Computed values

compound, space group, system, method, remark, result, measured
Sc2YN3, No. 164, -, PBE, -, lowest ω_opt(Γ) (< 0 if imaginary) 143.7 cm⁻¹, -
triiron aluminide (110), No. 225, 8.1 Å thick layer, r2SCAN, -, net magnetic moment μ 1.95 μ_B/atom, -
SnTiSr2O6, No. 87, "antimony-for-tin substitution (Sb_Sn), 1 out of 4", RPBE, doubtful, total magnetic moment per cell 0.095 Bohr magnetons; max. atomic spin moment ms 0.021 Bohr magnetons, -
trirubidium arsenide, No. 194, "silicon-for-arsenic substitution (Si_As), 1 out of 6", PBE, doubtful, density of states within about 0.4 eV of the Fermi energy 0.334 states/eV per atom, -
TiNb2Al9, C2/m, -, PET-OMat-S (machine-learned potential), -, incompressibility 119 GPa, -
ordered Cd0.25Zn0.75O, No. 38, -, PBEsol, -, mean atomic volume 13.5 Å^3/atom, -
CdTeMoO6, P-421m, "sheet, 1 layer", r2SCAN+D3(BJ), -, cleavage energy Ecl 0.56 J/m^2, -
ordered Mg0.2Zn0.8O, No. 166, "neutral magnesium monovacancy (V_Mg), relative to the pure elements, supercell of 40 atoms", PBE, -, formation energy 6.79 eV, -
Sc2Te3, R-3m, -, vdW-DF-cx, doubtful: the gap is so narrow that the bands may be inverted, harmonic average of the effective mass of holes over crystal directions 0.213 m_0, -
InSc5N6, No. 12, -, PET-MAD-S 1.6 (machine-learned potential), -, mean atomic volume 11.5 Å^3/atom, -
BaBiO2Br, I4mm, "(100) surface, 8.1 Å film", PBE, -, electron affinity (EA) 2.72 eV, -
3R-CuLaO2 (10-10), -, 6.7 Å thick layer, HSE06, -, calculated minimum direct band gap 1.313 eV, -
AlBN2, -, two-dimensional crystal, WC, -, VBM depth below vacuum 5.31 eV, -
Al4NiCo2Ir, No. 25, -, BLYP, -, density of states within about 0.4 eV of the Fermi energy 0.469 states/eV per atom; spin polarisation in the vicinity of the Fermi level 6.96 %; max. atomic spin moment ms 0.369 Bohr magnetons, -
SnGeSeTe, No. 160, -, optB88-vdW, doubtful, harmonic average of the effective mass of holes over crystal directions 0.157 m_0, -
SnGeSi4 (010), No. 44, 6.0 Å thick hydrogen-passivated film, SevenNet-l3i5 (machine-learned potential), -, surface formation energy with respect to the bulk and H2 molecules 0.270 J/m^2, -
lead aluminate, No. 40, -, PBEsol, -, me* 0.97 m_0, -
SnGe, P3m1, "As substituting for Ge (site 2 of 3), 1 in 12", PBEsol, -, substitution energy 0.21 eV, -
rutile SnO2, P42/mnm, "(100) surface, 7.2 Å film", PBE, -, electron affinity (EA) 6.41 eV, SnO2 (P42/mnm): electron affinity = 4.8 eV
GaTeCl, -, "tin-for-gallium substitution (Sn_Ga) in a sheet, 1 out of 12", SevenNet-l3i5 (machine-learned potential), -, substitution energy 0.65 eV, -
ordered PtGe0.5Si0.5, -, "(100)-oriented slab, ~10 Å slab cut parallel to {110} of the tetragonal parent structure, with Sn occupying the outermost Ge sites", r2SCAN+rVV10, -, density of states within about 0.2 eV of the Fermi energy 0.228 states/eV per atom, -
CoFeB2, No. 31, -, PBEsol, -, a-axis lattice constant 2.985 Å; lattice parameter b 5.212 Å; c-axis length 3.920 Å; density 7.427 g/cc; average nearest-neighbor distance 1.950 Å; shortest interatomic contact 1.812 Å, -
ordered Mg0.8Zn0.2O, No. 166, "copper-for-zinc substitution (Cu_Zn), 1 out of 4", PBE, -, a-axis lattice constant 3.030 Å; c-axis length 36.95 Å; mean distance between the dopant and its 6 nearest neighbours 2.168 Å; ΔV_atom/V_atom 0.006 %, -
InScLa2O6, No. 14, -, PBEsol, -, incompressibility 161 GPa, -
AuPt, No. 123, -, PBEsol, -, mean atomic volume 15.9 Å^3/atom, -
TlAgTiMg, -, "(110)-oriented slab, thickness ≈ 10 Å", optB88-vdW, -, calculated E_gap 0.00 eV, -
In2AlP3, P-3m1, -, PBE, -, calculated E_gap 0.00 eV, -
indium gallium zinc oxide, No. 160, "mercury-for-gallium substitution (Hg_Ga), 1 out of 4", HSEsol, doubtful, calculated largest energy gap near the Fermi level 0.952 eV, "undoped InGaZnO4 (R-3m): band gap = 3.27 eV (powder, optical gap)"
Sn3S2Se4, Cm, "sheet, 1 layer", PBEsol+D3, doubtful, electron affinity (EA) 5.20 eV, -
AlIn5As6, No. 1, "phosphorus-for-arsenic substitution (P_As) (site 4 of 6), 1 out of 12", LDA, doubtful: it includes the strain energy of another functional's geometry, substitution energy -0.03 eV, -
AlCrNbC, No. 186, -, LDA, -, a-axis lattice constant 2.958 Å; c-axis length 13.03 Å, -
CdAg, No. 187, -, PBEsol, -, density of states within about 0.2 eV of the Fermi energy 0.309 states/eV per atom; mean magnitude of the group velocity on the Fermi surface 12.39 10⁵ m/s, -